DFT results

| compound | space group | case | method | remark | result | lab value |
|---|---|---|---|---|---|---|
| MoNaO2 | No. 166 | - | r2SCAN+U | - | magnetization M 0.0 Bohr magnetons per atom | - |
| TlPd2Mg | No. 225 | - | r2SCAN | - | magnetization M 0.0 Bohr magnetons per atom | - |
| LiAlS2 | P-4m2 | temperature: 300 | r2SCAN | - | r2SCAN Boltzmann-transport lattice thermal conductivity κl along the best-conducting direction at 300 K 47.27 W/mK; Tr(κL)/3 of the isotopically pure material at 300 K (BTE, r2SCAN functional) 38.38 W/mK; 4ph scattering rate Γ_4ph normalised by the total rate for heat-carrying modes at 300 K (BTE with r2SCAN force constants) 11.0 %; phonon mean free path at 50% cumulative lattice thermal conductivity at 300 K (BTE, r2SCAN) 79.1 nm; lattice contribution to the thermal conductivity along a at 300 K (Boltzmann transport, r2SCAN functional) 47.27 W/mK; b-axis lattice thermal conductivity at 300 K from the Boltzmann transport equation with r2SCAN 47.27 W/mK | - |
| Al3Li | No. 166 | - | r2SCAN | - | shear modulus 28 GPa; Young's modulus 74 GPa | - |
| Mg2NaB6C6 | No. 162 | - | r2SCAN | - | magnetization M 0.0 Bohr magnetons per atom | - |
| Al2Ba3Si3 | No. 189 | temperature: 800 | PET-MAD, by classical dynamics | - | mean αL (300–800 K) from uMLIP molecular dynamics 13.9 10⁻⁶/K | - |
| Sc6Fe16Ga7Ge | Fm-3m | - | r2SCAN | - | mean linear thermal expansion coefficient at 300 K within the full quasi-harmonic approximation (r2SCAN) 9.1 10⁻⁶/K; percentage of the positive CTE contribution offset by negative-Grüneisen modes at 300 K (r2SCAN) 14 %; r2SCAN-estimated thermal pressure coefficient αK_T at high temperature 2.96 MPa/K | - |
| cubic Sc2O3 | - | start: r²SCAN | G0W0 from r2SCAN | - | minimum over k of Ec(k) − Ev(k) in r2SCAN-based G0W0 6.54 eV; minimum direct gap minus fundamental gap from G0W0 on top of r2SCAN 0.00 eV | band gap 6.0 eV (approximate) |
| Ba10ThTe24 | P422 | - | an independent-particle absorption spectrum (r2SCAN+rVV10, shifted to HSE06's gap) | - | calculated offset of the absorption edge above Eg 1.03 eV; birefringence at 589 nm 1.415; n(589 nm) 3.77 | - |
| Ta2AcO6 | No. 65 | - | r2SCAN+rVV10 | - | magnetization M 0.0 Bohr magnetons per atom | - |
| low-temperature tetragonal NiLa2O4 | - | - | r2SCAN+DMFT at 600 K with no U on the anions | - | photon energy at α = 5 × 10⁴ cm⁻¹ for an insulator in DMFT 3.7 eV; α_sol (200 nm film, DMFT) 4 %; DMFT absorption coefficient at 633 nm 0.1 per μm; DMFT reflectance at 633 nm 15 % | - |
| SnCdRbCsTe4 | No. 23 | - | r2SCAN+rVV10 | - | average volume per atom 37 Å³/atom | - |
| Ag4Sc | No. 87 | - | r2SCAN | - | average volume per atom 18 Å³/atom | volume 17.58 Å³/atom (diffraction) |
| In2C3Te3 | No. 164 | - | r2SCAN+rVV10 | - | ΔHf -0.2 eV per atom | - |
| Er2MoO6 | P2/c | - | r2SCAN | - | bulk elastic modulus 171 GPa | - |
| TaLuCa2N4 | No. 13 | - | HSE06 | - | magnetization M 0.0 Bohr magnetons per atom | - |
| kesterite-type ZnCu2SiTe4 | - | - | HSE06 | - | calculated band gap 1.3 eV | ZnCu2SiTe4 (stannite, I-42m): band gap 1.47 eV (300 K, direct) |
| KVMoO6 | Cc | - | DD-r2SCANH with spin-orbit coupling | - | calculated band gap 4.0 eV | - |
| Hg2SbOF6 | No. 227 | - | r2SCAN+rVV10 | - | shear modulus 20 GPa; Young's modulus 54 GPa | - |
| CuMg2Se6 | P-3 | - | r2SCAN+rVV10 | the magnetic order is undecided | magnetization M 0.1 Bohr magnetons per atom | - |
| CuHg2AlTe4 | Pmn21 | - | r2SCAN+rVV10 | - | average volume per atom 31 Å³/atom | - |
| MoHgBa2O6 | No. 87 | - | r2SCANh | - | calculated band gap 2.8 eV | - |
| Au3Ge2Si3P6 (211) | No. 217 | - | r2SCAN | may be polar | surface energy 0.9 J m⁻² | - |
| Re2MoB6 | No. 63 | - | HSE06 | - | calculated band gap 0.0 eV | - |
| ScTaO4 | I41md | - | r2SCAN | without LO-TO splitting | ω_max(Γ) 846 cm-1 | - |
| LuBO3 | No. 190 | - | r2SCAN | - | ΔHf -3.3 eV per atom | - |
| Nb5SiSb2 | Pnma | - | r2SCAN+rVV10 | - | magnetization M 0.0 Bohr magnetons per atom | - |
| Sc4SbS2 (130) | No. 63 | - | r2SCAN | - | workfunction 3.3 eV | - |
| In2O3 | Pbcn | - | r2SCANh | - | calculated minimum direct band gap 2.44 eV; calculated Eg (with SOC) 2.44 eV; crystallographic density Dx 7.55 g/cc; energy relative to the most stable decomposition products 40 meV/atom | In2O3 (bixbyite, Ia-3): band gap 2.9 eV (direct); In2O3 (cubic, Ia-3): band gap 2.6 eV (indirect, forbidden); In2O3 (phase not stated): density 7.179 g/cm³ (cubic) |
| Ge3Te2 | No. 164 | - | r2SCAN+rVV10 | - | average volume per atom 28 Å³/atom | - |
| InFe2CuSe4 | No. 121 | - | HSE06 | - | calculated band gap 1.7 eV | - |
| TiGe3O8 | Cmmm | temperature: 300 | Boltzmann equation in PET-MAD, on a structure that the potential relaxed and DFT didn't | - | average phonon thermal conductivity at 300 K from Boltzmann transport with an ML potential 25.35 W/mK; phonon thermal conductivity in the direction of highest conductivity at 300 K from Boltzmann transport calculations with an ML potential 31.60 W/mK; MLIP-BTE phonon thermal conductivity at 300 K, minimised over all directions 21.56 W/mK; ratio of maximum to minimum directional lattice thermal conductivity at 300 K from the Boltzmann transport equation with a machine learning interatomic potential 1.47; Tr(κL)/3 of the isotope-pure crystal at 300 K from the phonon Boltzmann equation with an ML interatomic potential 26.12 W/mK; mean relative phonon linewidth at 300 K (BTE, machine-learning potential) 1.31 % | - |